DFT results

[HSE06] hexagonal SnZnSe2 (space group P63mc): theoretical bandgap = 1.10 eV
[B3LYP] triclinic C2H7N3O2 (space group P-1), +1.2% biaxial strain in the (010) plane: theoretical bandgap = 5.51 eV
[PET-MAD-S 1.6+D3(BJ) (machine-learned potential)] C5H5I3Zr (space group P21/m), at 1.5 GPa: volume per atom = 16.9 Å^3/atom
[PET-OMat-S (machine-learned potential)] rhombohedral MgMn6Se5Te2 (space group R3m): elastic constant C44 = 10.97 GPa, ν_H = 0.360, v_L (polycrystal) = 3.737 km s⁻¹, v_t (polycrystal) = 1.746 km s⁻¹, Θ_D (elastic) = 193.1 K
[r²SCAN] monoclinic La4GeAsTe2 (space group P2/m): lattice constant a = 7.753 Å, b lattice parameter = 4.479 Å, cell length c = 7.908 Å, crystallographic density D_x = 6.132 g/cm^3, mean distance to the closest neighbouring atom = 3.129 Å, conventional unit-cell parameter β = 109.1 deg
[PET-OMat-S (machine-learned potential)] tetragonal Sc4CP2 (space group I4/mmm): volume per atom = 17.9 Å^3/atom
[SevenNet-0 (machine-learned potential)] tetragonal La2Pd4Ga3Si (space group P-4m2): elastic constant C44 = 19.21 GPa, ν_H = 0.426, v_L (polycrystal) = 3.871 km s⁻¹, v_t (polycrystal) = 1.387 km s⁻¹, Θ_D (elastic) = 173.7 K
[PBEsol] trigonal Cd3Hg2ZnSe6 (space group P3m1): minimum optical phonon frequency ω_min at the Γ point (imaginary modes negative) = 18.67 1/cm
[r²SCAN] rhombohedral Ca2Ni3Ga (space group R-3m): elastic constant C33 = 159.7 GPa, elastic constant C44 = 23.82 GPa, ν_H = 0.318, v_L (polycrystal) = 5.034 km s⁻¹, v_t (polycrystal) = 2.599 km s⁻¹, Θ_D (elastic) = 343.3 K
[TM] orthorhombic Hg3MgS2Se2 (space group Cmm2): strong-absorption onset (α = 10 μm⁻¹) = 1.978 eV, 589 nm reflectivity = 29.07 %, refractive index at a wavelength of 589 nm = 3.227, 589 nm extinction coefficient = 0.575, refractive index at a wavelength of 193 nm = 2.129, 193 nm extinction coefficient = 1.530
[HSE06] wurtzite InP: volume per atom = 25.6 Å^3/atom; vs experiment: InP (F-43m): volume 25.03 Å³/atom (diffraction)
[HSE06] orthorhombic Sn2Pb2SeTe3 (space group Cmmm), at 1 GPa: volume per atom = 31.4 Å^3/atom
[PET-OMat-S+D3(BJ) (machine-learned potential)] monoclinic Sc2SSeTe (space group Pm): E_form = -1.61 eV per atom
[LDA] Ge4Si7C (space group P3m1): volume per atom = 18.8 Å^3/atom
[MS1] orthorhombic Ba2HgAs2 (space group Cmc21): theoretical smallest direct gap = 0.364 eV
[AM05] cubic La2FeAlSe6 (space group Fm-3m): density of electronic states g(E) within roughly 0.2 eV on either side of the Fermi level = 0.762 states/eV per atom, spin polarization near E_F = -42.10 %, largest on-site spin moment = 2.679 μ_B
[HISS] rhombohedral Nb6Pt7 (space group R-3m): theoretical bandgap = 0.00 eV
[LDA] hexagonal TiMnIr6 (space group P-6m2): theoretical bandgap = 0.00 eV
[r²SCAN] monoclinic CrAg5 (space group C2/m): magnetic moment = 0.00 μ_B/atom
[HSE06] La2YScO6 (space group P-6m2): theoretical smallest direct gap = 3.030 eV, hole effective mass m_h* harmonically averaged over directions = 1.565 mₑ
[MS-B86bl] orthorhombic La2PdCuSi4 (space group Amm2) (remark: doubtful: it includes the strain energy of another functional's geometry): E_form = -0.74 eV per atom
[HSE06+BSE] He (space group Im-3m), at 2 GPa: binding energy of the lowest zero-momentum exciton = 5.460 eV, E_opt (first bright exciton) = 16.38 eV, index of refraction at 589 nm (excitons included) = 1.184
[mBEEF] trigonal Al3B5N5As3 (space group P3m1): E_form = -0.38 eV per atom
[PBEsol] Co2Ni2Cu3 (space group Imm2), at 4 GPa: magnetic moment = 0.59 μ_B/atom